First-principles data

At the vdW-DF-cx level, PbZrO$_3$ in Amm2 shows an energy of formation of -2.7 eV per atom.
At the GFN1-xTB (tight binding) level, Co$_3$NiSi$_8$ in C2/m (-1% uniaxial deformation along [100]) shows a volume of 14 Å³ per atom.
According to PBEsol, Cu3TaSe4 in P-43m has a density of 6.493 g/cm³, a mean distance to the nearest neighbour of 2.434 Å, a lattice constant a of 5.602 Å and a mean distance from the Se site to its 4 nearest neighbours of 2.435 Å. Experiment gives Cu3TaSe4 (P-43m) a = 5.664 Å (powder).
At the PBE level, MgZnF$_4$ in P$\bar{4}$2$_1$m shows a volume of 12 Å³ per atom.
At the r2SCAN level, Nb$_3$Cr$_3$Ga$_2$ in Pmm2 (remark: doubtful) shows a density of states within about 0.2 eV of the Fermi level of 0.690 states/eV per atom, a spin polarisation near the Fermi level of 10.29 % and a largest spin moment on one atom of 2.359 μB.
According to Stillinger-Weber (force field), CdZnS2 in P3m1 (+1.5% biaxial strain in the (11-20) plane) has a volume of 23 Å³ per atom.
According to revPBE, Ta3Hg in Pm-3m has a calculated band gap of 0.0 eV.
According to PET-OMat-S (machine-learned potential), a sheet of PbO (+2% uniaxial strain along a shortest lattice vector) has an energy relative to the unstrained cell of 0.521 meV/atom and a uniaxial stress, positive in tension of 0.141 N/m.
According to PBE, NbCo2 in P63/mmc (remark: doubtful) has a volume of 13 Å³ per atom. Experiment gives NbCo2 (Fd-3m) a volume of 12.95 Å³/atom (diffraction).
At the PBEsol level, Sr$_2$TiZrO$_6$ in P4/mmm (at a pressure of 4.5 GPa) shows a lattice constant a of 4.002 Å, a lattice constant c of 7.937 Å, a density of 5.360 g/cm³, a mean distance to the nearest neighbour of 2.118 Å and a mean distance from the Sr site to its 12 nearest neighbours of 2.823 Å.
At the PBEsol level, MnGa in P4/mmm (cell parameters taken from TiGa) shows a net moment of 1.4 μB per atom.
According to LAK, Ag$_6$InSn in P4/mmm has an energy of formation of 0.1 eV per atom.
According to PBE+U, Rb$_2$NiGe$_2$O$_6$ in C222$_1$ has an energy of formation of -2.0 eV per atom.
According to rigid-ion Morse (force field), MgZn$_5$O$_6$ in Cm has a lowest optical phonon at the zone centre (negative if imaginary) of 80.81 cm⁻¹.
At the SevenNet-0 (machine-learned potential) level, Co$_3$Ir in Pmm2 ((001) in-plane biaxial strain of +2%) shows an energy relative to the unstrained cell of 6.423 meV/atom and a mean in-plane stress, positive in tension of 4.306 GPa.
At the PBE level, ScBiAl$_2$O$_6$ in R3 shows a hole mass (harmonic mean over directions) of 1.666 m_e.
According to PBEsol, In$_2$Ga$_2$P$_3$Sb in Amm2 has a volume of 25 Å³ per atom.
At the RPBE level, TlScS2 in P63/mmc shows a volume of 25 Å³ per atom.
According to PBE+D3(BJ), Cd$_4$S$_3$Se in Cm (at a pressure of 4 GPa) has a volume of 24 Å³ per atom.
At the PET-OMat-S (machine-learned potential) level, Sn$_3$GeO$_8$ in C2/m (-1.6% uniaxial deformation along [010]) shows a volume of 12 Å³ per atom.
According to PBEsol, Cs$_2$Ge$_2$Cl$_3$Br$_3$ in Cm (at a pressure of 1 GPa) has a longest distance from Br to its first shell of neighbours of 2.674 Å and a change in volume of -5.157 %.
At the LDA level, HfTiCl$_6$ in P312 (at a pressure of 3 GPa) shows a density of states within about 0.2 eV of the Fermi level of 0.710 states/eV per atom, a spin polarisation near the Fermi level of 84.53 % and a largest spin moment on one atom of 1.089 μB.
At the r2SCAN level, KCu$_4$As$_2$ in R$\bar{3}$m shows a density of states within about 0.2 eV of the Fermi level of 0.276 states/eV per atom.
According to PW91, HfO2 in Pca21 has a calculated smallest direct gap of 4.673 eV. As measured, HfO2 (monoclinic, P21/c) has a smallest direct gap of 5.61 eV (powder, 300 K, diffuse reflectance).